Calculated properties

- InGa₂As₃ (Pmm2, orthorhombic), Ga-site Al (Al_Ga) (site 2 of 3), 1 out of 8: PET-OMat-S (machine-learned potential) substitution energy E_sub -0.29 eV
- ilmenite NiTiO₃ (R3̄, rhombohedral), Ni-site Pt (Pt_Ni), 1 out of 8: optPBE-vdW (remark: not the ground state; doubtful: it includes the strain energy of another functional's geometry) substitution energy E_sub 2.89 eV
- L12 YbAl₃, (311) slab, 7.6-Å-thick slab: r2SCAN calculated bandgap energy 0.00 eV; vs observed: bulk YbAl3 (Pm-3m): band gap = 0 eV (a metal, no gap)
- IrNiO₄ (I4₁md, tetragonal): SevenNet-l3i5 (machine-learned potential) Hill shear modulus 39.05 GPa, VRH Young's modulus 106.2 GPa, elastic stiffness coefficient c11 277.2 GPa, elastic stiffness coefficient c12 15.62 GPa, elastic stiffness coefficient c13 75.79 GPa, elastic stiffness coefficient c33 253.0 GPa
- BaMnP2O7 (P-1): N12 (remark: doubtful: it includes the strain energy of another functional's geometry) formation enthalpy -2.41 eV atom⁻¹
- ordered Cs₂AgP₀.₅As₀.₅ (Amm2, orthorhombic): PBEsol formation enthalpy -0.35 eV atom⁻¹
- MgMo4Ir5 (P4/mmm), (101) surface, 11.0 Å film: r2SCAN vacuum work function 4.28 eV
- inverse Heusler Mn₂CoGa, Co-site Rh (Rh_Co), 1 out of 8: PBEsol (remark: doubtful) density of states within about 0.4 eV of the Fermi energy 0.528 states/eV per atom, spin polarization P close to the Fermi level 55.41 %, total magnetization of the cell 16.1 μ_B, highest spin moment of any atom 2.656 μ_B
- A15 Ta3Au (Pm-3n), Y substituting for Ta, 1 in 24: r2SCAN density of states within about 0.4 eV of the Fermi energy 0.995 states/eV per atom
- Sr₄Zn (I4/mmm, tetragonal), Zn-site Ga (Ga_Zn), 1 out of 5: PBEsol density of states within about 0.4 eV of the Fermi energy 1.081 states/eV per atom
- Rb (I4/mmm, tetragonal), (001) slab, 5.3-Å-thick slab: PBEsol vacuum work function 1.99 eV; vs observed: Rb (Im-3m): work function = 2.15 eV (value at 0 K)
- Ta₅Mo₄Pt (P4/mmm, tetragonal), (110) slab, 6.8-Å-thick slab: HSE06 (remark: doubtful) density of states within about 0.2 eV of the Fermi energy 0.589 states/eV per atom
- Sc₅Pd₄Si₆ (C2/m, monoclinic), neutral O at an interstitial site (Oᵢ), vs. pure elements, 30 atoms/cell: HSE06 (remark: doubtful: it includes the strain energy of another functional's geometry) formation energy -2.84 eV
- La₆CO₅ (C2/m, monoclinic), neutral missing La atom (v_La) (site 2 of 2), vs. pure elements, 36 atoms/cell: r2SCAN formation energy 2.23 eV
- Rb₂LiAlF₆ (P3̄m1, trigonal): HSE06 formation enthalpy -3.31 eV atom⁻¹
- NiCu₂Si (I4̄m2, tetragonal): r2SCAN+rVV10 formation enthalpy -0.19 eV atom⁻¹